{"formula": "Fe3Co2Mn", "sg": "P-3m1", "xc": "DFT-PBEsol", "net moment [μB/atom]": 2.1}
{"formula": "MnFe2", "sg": "P-3m1", "case": "-3% biaxial strain in the (0001) plane", "xc": "WC", "net moment [μB/atom]": 1.6}
{"formula": "FeAuNi2", "sg": "R-3m", "xc": "DFT-PBEsol", "net moment [μB/atom]": 1.0}
{"formula": "Sr3Ru2SnO9", "sg": "P4/mmm", "case": "+2% biaxial strain in the (110) plane", "xc": "DFT (LDA)", "net moment [μB/atom]": 0.3}
{"formula": "Eu2STe", "sg": "P4/mmm", "case": "+1% uniaxial strain along [001]", "xc": "DFT-PBEsol", "net moment [μB/atom]": 3.5}
{"formula": "VO2", "sg": "I4/mmm", "xc": "DFT-PBE", "net moment [μB/atom]": 0.3}
{"formula": "MnFeNi6", "sg": "Pmm2", "xc": "DFT (LDA)", "net moment [μB/atom]": 1.1}
{"formula": "RuNi6Al", "sg": "P4/mmm", "xc": "DFT-PBE", "net moment [μB/atom]": 0.5}
{"formula": "FeMnB2", "sg": "Amm2", "xc": "PW91", "net moment [μB/atom]": 0.8, "experiment": "FeMnB2 (alloy, Pnma): saturation moment per atom 0.6816 μB (magnetometry)"}
{"formula": "Cs4CoGe2O7", "sg": "P-1", "xc": "PBE+U", "net moment [μB/atom]": 0.2}
{"formula": "PtPdNi2", "sg": "Cm", "case": "spins ferromagnetic", "xc": "LAK", "net moment [μB/atom]": 0.6}
{"formula": "Pb3Co2Ge4O14", "sg": "P1", "xc": "PBE+U", "net moment [μB/atom]": 0.3}
{"formula": "fcc Ni", "case": "+1.5% biaxial strain in the (001) plane, other dimensions held", "xc": "DFT-PBE", "net moment [μB/atom]": 0.7, "experiment": "unstrained Ni (Fm-3m): saturation moment per atom 0.62 μB (0 K)"}
{"formula": "NbWCo4", "sg": "F-43m", "xc": "WC", "net moment [μB/atom]": 0.0}
{"formula": "TaMoRu2Co2", "sg": "Imm2", "xc": "DFT-PBEsol", "remark": "doubtful", "net moment [μB/atom]": 0.1}
{"formula": "Fe", "sg": "I4/mmm", "xc": "PBE+rVV10L", "net moment [μB/atom]": 0.0, "experiment": "Fe (bct, I4/mmm): saturation moment per atom 2.2 μB (40 K, 0.8 nm film on MgO(001), Au capped, polarised neutron reflection)"}
{"formula": "Cs4CaNi3F12", "sg": "R-3m", "xc": "DFT-r2SCAN", "net moment [μB/atom]": 0.3}
{"formula": "LiCo4Au2Cd", "sg": "Pmmm", "xc": "DFT (LDA)", "net moment [μB/atom]": 0.8}
{"formula": "VZrC2", "sg": "P4/mmm", "case": "on the lattice of HfZrC2", "xc": "DFT-r2SCAN", "net moment [μB/atom]": 0.2}
{"formula": "EuZnSn", "sg": "Immm", "xc": "DFT-PBEsol", "net moment [μB/atom]": 2.4}
{"formula": "MnPdCoPt5", "sg": "Pmm2", "case": "on the lattice of MnPdCoNi5", "xc": "DFT-PBE", "net moment [μB/atom]": 0.5}
{"formula": "YCrO3", "sg": "Pnma", "case": "+2% biaxial strain in the (100) plane", "xc": "PBE+U", "remark": "not the ground state", "net moment [μB/atom]": 0.6}
{"formula": "V4Co7Ge6", "sg": "Im-3m", "case": "on the lattice of Ti4Co7Ge6", "xc": "DFT-r2SCAN", "net moment [μB/atom]": 0.7}
{"formula": "FePtNi6", "sg": "Cmcm", "case": "+0.75% biaxial strain in the (010) plane", "xc": "DFT-PBEsol", "net moment [μB/atom]": 0.9}
{"formula": "Li2CdFeF7", "sg": "Ima2", "xc": "PBE+U", "net moment [μB/atom]": 0.0}
{"formula": "Ni2CoPd", "sg": "P4/mmm", "xc": "DFT-PBE", "net moment [μB/atom]": 0.8}
{"formula": "ordered W0.5Mo0.5Co3", "sg": "P-6m2", "xc": "DFT-r2SCAN", "net moment [μB/atom]": 0.4}
{"formula": "CrFeCuGa", "sg": "P4mm", "case": "at 12 GPa", "xc": "DFT-PBE", "net moment [μB/atom]": 0.0}
{"formula": "NiFeGaO4", "sg": "Imma", "xc": "PBE+U", "net moment [μB/atom]": 0.4}
{"formula": "CuFe7C2", "sg": "P4/mmm", "xc": "DFT (LDA)", "net moment [μB/atom]": 1.3}
{"formula": "Sr3Fe2VO8", "sg": "P1", "xc": "DFT-r2SCAN", "net moment [μB/atom]": 0.3}
{"formula": "CuAu-I-type PtMn", "case": "+0.5% biaxial strain in the (110) plane", "xc": "optB88-vdW", "remark": "not the ground state", "net moment [μB/atom]": 2.2}